Calculated properties

HSE06 predicts that high tridymite (silicon(IV) oxide) (under +0.75% shear between [11-20] and [0001]) has a theoretical bandgap energy of 7.19 eV. Measurements on unstrained SiO2 (phase not stated) find a band gap of 9.0 eV (indirect).
GGA-PBEsol predicts that In5BAs6 (Pm) has a volume of 25.3 Å^3/atom.
MACE-MPA-0 (machine-learned potential) predicts that CGeSi3 (C2/m) has a lowest q = 0 optical phonon frequency ν_opt (minus sign if imaginary) of 92.82 cm⁻¹.
r²SCAN predicts that NiPd3Ti2Ge3 (Amm2) (ε_biax = +3% in the (001) plane, all other strains zero) has a DOS within ~0.2 eV of EF of 0.910 states/eV per atom, a strain energy of 26.86 meV/atom and a mean biaxial stress (tension positive) of 8.955 GPa.
GGA-PBEsol gives Zn5Hg2Se7 (I-4m2) a volume of 24.1 Å^3/atom.
DD-r²SCANH gives Ag2CO3 (P21/m) (-1.5% uniaxial strain along [100]) a theoretical min. direct gap of 3.288 eV.
SevenNet-0 (machine-learned potential) predicts that PbMoF6 (R-3m) has a volume of 14.6 Å^3/atom.
LDA predicts that CrCu2SiSe4 (I-42m) (remark: doubtful: it includes the strain energy of another functional's geometry) has a formation energy per atom of -0.10 eV/atom.
LDA gives C16H8F6O6S2 (P-1) (external pressure of 0.5 GPa) (remark: doubtful) a reciprocal of the direction-averaged inverse hole effective mass of 3.107 m_0.
r²SCAN gives Hf2Ba3Se7 (I4/mmm) a reciprocal of the direction-averaged inverse hole effective mass of 0.678 m_0.
GGA-PBEsol predicts that Al2Cd3O6 (R3m) has an elastic stiffness constant C33 of 305.6 GPa, an elastic stiffness constant C44 of 12.29 GPa and a Poisson's ratio from the Hill-averaged bulk and shear moduli of 0.425.
mBEEF predicts that GaCr (Fd-3m) (at the lattice parameters of CrAl) has a net magnetization of 0.00 μB/atom.
GGA-PBEsol gives ordered Mg0.5Zn0.5O (C2/m) (external pressure of 4 GPa) a reciprocal of the direction-averaged inverse hole effective mass of 1.022 m_0.
GGA-PBEsol gives TmZnAl (P63/mmc) a DOS within ~0.2 eV of EF of 3.231 states/eV per atom, a near-EF spin polarization of -84.08 % and a largest atomic spin magnetic moment of 1.352 Bohr magnetons.
PET-MAD-S 1.6 (machine-learned potential) gives ZrGa6 (Fm-3m) a compression modulus of 73 GPa.
PET-OMAD-S (machine-learned potential) gives TaP (P63/mmc) an elastic stiffness constant C44 of 28.12 GPa and a Poisson's ratio from the Hill-averaged bulk and shear moduli of 0.421.
r²SCAN predicts that Cr3Ge (Fm-3m) (ε_biax = +1% in the (111) plane) has a DOS within ~0.2 eV of EF of 0.620 states/eV per atom, a mean Fermi speed of 2.421 10⁵ m/s, a near-EF spin polarization of -93.92 %, a largest atomic spin magnetic moment of 2.913 Bohr magnetons, an orbital moment m_orb of the most strongly magnetic element of -0.003 Bohr magnetons and a strain energy of 1.816 meV/atom.
BEEF-vdW predicts that Pt4Co2Ni2Fe (Cm) (remark: doubtful: it includes the strain energy of another functional's geometry) has a formation energy per atom of -0.11 eV/atom.
r²SCAN gives In2BiSe (Cmmm) a volume of 28.0 Å^3/atom.
HSE06 predicts that PbSnMo6 (P4/mmm) has a DOS within ~0.2 eV of EF of 0.690 states/eV per atom, a Voigt–Reuss–Hill shear modulus of 74.63 GPa, a Young's modulus (Voigt–Reuss–Hill average) of 201.9 GPa, an elastic stiffness constant C11 of 400.9 GPa, an elastic stiffness constant C12 of 87.17 GPa and an elastic stiffness constant C13 of 197.9 GPa.
r²SCAN+D3(BJ) predicts that C15H10O2 (P-1) (external pressure of 4.5 GPa) has a theoretical min. direct gap of 1.585 eV.
AM05 predicts that LiMg3Ba4 (P4/mmm) has a volume of 40.4 Å^3/atom.
N12 predicts that zinc selenogallate (ZnGa2Se4) (Fd-3m) (uniaxial strain ε = -4.5% along [110]) has a theoretical min. direct gap of 0.542 eV. Measurements on unstrained ZnGa2Se4 (defective stannite, I-42m) find a band gap of 2.44 eV (single crystal, 0 K, temperature-dependent optical absorption).
r²SCAN predicts that ordered Mg2Si0.5Ge0.5O4 (F-43m) (ε_biax = +1.5% in the (001) plane) has a strain energy of 4.340 meV/atom and a mean biaxial stress (tension positive) of 4.939 GPa.
HSE06+BSE predicts that silicon(IV) iodide (SiI4) (I-43m) has a median photon energy of the optical transitions of 6.991 eV.
GGA-PBEsol gives ordered GaP0.5As0.5 (Cm) (ε_biax = +3% in the (010) plane, all other strains zero) a strain energy of 21.17 meV/atom and a mean biaxial stress (tension positive) of 4.959 GPa.
HSE06 gives Pb3Nb2HfO9 (P-3m1) a formation energy per atom of -2.13 eV/atom.
r²SCAN+D3(BJ) predicts that SnZrSe4 (P2/m) has a volume of 26.1 Å^3/atom.
PET-MAD-S 1.6 (machine-learned potential) gives In3AuSc2 (P3m1) an elastic stiffness constant C44 of 42.02 GPa, a Poisson's ratio from the Hill-averaged bulk and shear moduli of 0.276, a polycrystalline longitudinal sound velocity of 3.886 km/s, a vt (polycrystal) of 2.163 km/s and a Debye temperature ΘD from the average sound velocity of 255.2 K.
LDA+U predicts that C8H24N6NiO4 (P-1) has a largest atomic spin magnetic moment of 1.692 Bohr magnetons.
GGA-PBEsol predicts that W2SO5 (P4mm) (+2.4% shear strain between [001] and [110]) (remark: doubtful: it relaxed to a cell whose proportions differ from the given one's by over 8%) has a theoretical min. direct gap of 0.577 eV.
WC gives PbTi3 (I4/mmm) a DOS within ~0.2 eV of EF of 1.292 states/eV per atom and a mean Fermi speed of 2.240 10⁵ m/s.